Simulation summary

- Pt5SSe5Te4 (P3m1), P substituting for Se (site 2 of 5), 1 in 15: rVV10 N(E) within ~0.4 eV of EF 0.341 states/eV per atom
- SnPdSe4, 2D form: HSEsol VBM depth below vacuum 6.26 eV
- ZnCd2Mg2S5(100) surface (Imm2, no. 44), 8.0 Å thin film: DFT-r2SCAN VBM depth below vacuum 6.36 eV
- chalcopyrite CuInS2 (I-42d): r2SCANh theoretical largest energy gap near the Fermi level 1.030 eV, theoretical HOMO-LUMO gap 1.030 eV [expt.: band gap 1.55 eV (chalcopyrite, single crystal, 4.2 K, photoluminescence)]